[HSE06] RbTlPtO₂ [Imm2, #44]: mean atomic volume = 19 Å^3/atom
[r2SCAN] Ba₂CaUO₆ [P2₁/c, #14]: calculated direct band gap = 2.46 eV
[r2SCAN+U] Rb₃V₂Br₇ [Cmmm, #65]: total magnetic moment per atom = 0.0 Bohr magnetons per atom
[r2SCAN] RbK4IO6 [Cm]: mean atomic volume = 18 Å^3/atom
[r2SCAN] Sc2CdC [P63/mmc]: density = 4.82 g/cm^3, cohesive energy = 4.71 eV per atom, electronic density of states at the Fermi level N(EF) = 0.54 per eV per atom
[r2SCAN+rVV10] CsCuCl₂ [P1, #1]: total magnetic moment per atom = 0.0 Bohr magnetons per atom
[r2SCAN+U] Li₃CoMnO₅ [C2/m, #12]: calculated direct band gap = 2.47 eV
[r2SCAN] Li2AuTl [F-43m]: mean atomic volume = 18 Å^3/atom [experiment: volume = 17.56 Å³/atom (diffraction)]
[r2SCAN] Li₁₀Ag₂O₇ [I4̄m2, #119]: maximum on-site magnetic moment = 0.20 Bohr magnetons, magnetization = 0.00 T, magnitude of the spin polarization at the Fermi level = 0.0 %, energy change from FM to the most stable non-FM ordering = -19 meV per magnetic atom
[r2SCAN] BaSn₂As₂ [P6₃/mmc, #194], no spin: enthalpy of formation = -0.6 eV per atom
[HSE06] perovskite calcium ferrate(IV) [Pnma, #62]: HSE06 band gap = 0.21 eV
[r2SCAN] CaWN2 [P63/mmc]: calculated electronic band gap = 0.2 eV
[r2SCAN] ThRhH₅ [Pmc2₁, #26]: mean atomic volume = 9 Å^3/atom
[r2SCAN linear response, mean field] MnCuP [P4/nmm, #129]: mean-field T_N from linear-response exchange constants = 1378 K
[HSE06] CuSbOS [Pmn2₁, #31]: enthalpy of formation = -0.6 eV per atom
[r2SCAN+U] Sr₃CoPdO₅ [C2/c, #15]: E_AFM − EFM at the same geometry = -24.1 meV per magnetic atom, Δ(E_AFM − EFM) per +1% volumetric strain = 0.33 meV per magnetic atom, excess volume ΔV/V of the FM configuration over the antiparallel configuration = 0.03 %, ferromagnetic moment size normalised to that in the antiparallel configuration = 1.03
[r2SCAN] germanane (germanium monohydride) [P6₃mc, #186]: total magnetic moment per atom = 0.0 Bohr magnetons per atom
[r2SCAN] chalcopyrite copper gallium sulfide: density = 4.41 g/cm^3, cohesive energy = 3.87 eV per atom [experiment: density = 4.369 g/cm³ (single crystal)]
[r2SCAN] LiHfPtIn [F4̄3m, #216]: enthalpy of formation = -0.8 eV per atom
[r2SCAN] Mn₃Cu₃SiAs₂ [P6̄2m, #189]: enthalpy of formation = -0.2 eV per atom
[r2SCANh] AgPS₃ [C2/m, #12]: total magnetic moment per atom = 0.0 Bohr magnetons per atom
[PBEsol+U+V] nickel oxyhydroxide [Cm, #8], element: Ni: mean U_LR = 9.51 eV, average intersite interaction V with the ligands from linear-response theory = 1.14 eV, d character of the VBM (PBEsol+U+V) = 13 %
[r2SCAN+D4] AsBrCl₄ [Pmmn, #59]: total magnetic moment per atom = 0.0 Bohr magnetons per atom
[r2SCAN] Ba₂H₃PO₄(HPO₃)₂ [P1, #1]: enthalpy of formation = -2.1 eV per atom